Simulation summary

Calculations on Sn2Cu3Ag3 in Pmm2, no. 25 with AM05 yield a cell volume per atom of 16.4 A^3/atom.
With DFT-PBEsol, we obtain for Ni2Pt3Fe5 in P4/mmm, no. 123 a cell volume per atom of 12.4 A^3/atom.
Calculations on Al2Rh in P4/mmm, no. 123 with PW91 yield a cell volume per atom of 17.0 A^3/atom.
Calculations on hcp Hf in P6_3/mmc, no. 194 (+0.75% (10-10) biaxial strain) with DFT-PBEsol yield a cell volume per atom of 21.7 A^3/atom. In experiments on unstrained Hf (P63/mmc), the volume is 22.38 Å³/atom (diffraction).
Calculations on ordered Na0.5Li0.5S in P6_3/mmc, no. 194 (+2.25% (0001) biaxial strain) with DFT (LDA) yield a cell volume per atom of 18.7 A^3/atom.
Calculations on ordered In0.5Ga1.5O3 in Cm, no. 8 with GFN1-xTB (tight binding) yield a cell volume per atom of 12.5 A^3/atom.
Calculations on NiPtSi2 in Pmn2_1, no. 31 with MACE-MPA-0 (machine-learned potential) yield a cell volume per atom of 13.8 A^3/atom.
With PET-OMat-S (machine-learned potential), we obtain for zinc-blende SiGe in F-43m a cell volume per atom of 22.0 A^3/atom.
Calculations on Hg3Sn2Se2Te3 in I4mm (at 2 GPa) with DFT-PBE yield a cell volume per atom of 27.6 A^3/atom.
Calculations on rutile-type SiO2 with SevenNet-l3i5 (machine-learned potential) yield a cell volume per atom of 8.0 A^3/atom. Experiment gives SiO2 (P42/mnm) a volume of 7.79 Å³/atom (diffraction).
With PBE+U, we obtain for Rh5Eu2Si4 in Fmmm, no. 69 a cell volume per atom of 17.9 A^3/atom.
With rev-vdW-DF2, we obtain for WNbTe4 in P-6m2, no. 187 (+2% (0001) biaxial strain) a cell volume per atom of 26.7 A^3/atom.
Calculations on Ta5W2C7 in R-3m with PET-OMAD-S (machine-learned potential) yield a cell volume per atom of 10.8 A^3/atom.
With SevenNet-l3i5 (machine-learned potential), we obtain for VFeO3 in R3c, no. 161 (+3% (0001) biaxial strain) a cell volume per atom of 10.7 A^3/atom.
Calculations on Nb5N6 in P6_3/mcm, no. 193 (-1.5% (10-10) biaxial strain) with DFT-PBE yield a cell volume per atom of 11.0 A^3/atom. Experiment gives unstrained Nb5N6 (P63/mcm) a volume of 11.02 Å³/atom (diffraction).
Calculations on ZrIn2N2S2 in P-6m2, no. 187 with DFT-PBE yield a cell volume per atom of 18.2 A^3/atom.